Calculated properties

Formula, Space group, Case, measured, Method, Remark, Result
PtAuIn₂Ge₂, "R-3m, no. 166", -, -, DFT-PBE, doubtful, lattice constant c 24.05 Å
AlMn, "P4/mmm, no. 123", -, "AlMn (τ, P4/mmm): ordered moment 1.94 μB (for Mn)", DFT (r2SCAN), not the ground state; doubtful: it relaxed to a cell whose proportions differ from the given one's by over 8%, density of states within about 0.4 eV of the Fermi level 0.918 states/eV per atom; highest zone-centre vibration of the computed cell 307.3 cm⁻¹; largest spin moment on one atom 3.329 μB
MnCoPt₃Ni₃, "P-4m2, no. 115", -, -, DFT-PBEsol, -, density of states within about 0.2 eV of the Fermi level 1.064 states/eV per atom; spin polarisation near the Fermi level -56.20 %; largest spin moment on one atom 3.640 μB
HfZrSe₄, -, ultrathin sheet, -, LAK, -, ionization energy 5.85 eV
AgPt3, Pm-3m, on the lattice of AgAl3, -, DFT-PBE, -, "density of states within about 0.2 eV of the Fermi level 1.042 states/eV per atom; Drude plasma energy (mean over directions) 6.003 eV; resistivity times mean free path, ρλ (mean over directions) 7.115 10⁻¹⁶ Ω m²"
corundum-type indium oxide, -, +2% isotropic strain within the (0001) plane, "unstrained In2O3 (rhombohedral (corundum-type), from the matched diffraction card and hexagonal indexing, R-3c): optical gap 3.08 eV (powder, UV-visible absorption)", WC, -, calculated band gap 0.62 eV
Au₂AlGaSe₂Te₂, -, ultrathin sheet, -, HSE06+D3(BJ), doubtful, electron affinity 5.23 eV
Mg₂MnNb₂O₈, "C2/c, no. 15", -, -, DFT (r2SCAN), -, magnetic moment 0.00 μB per atom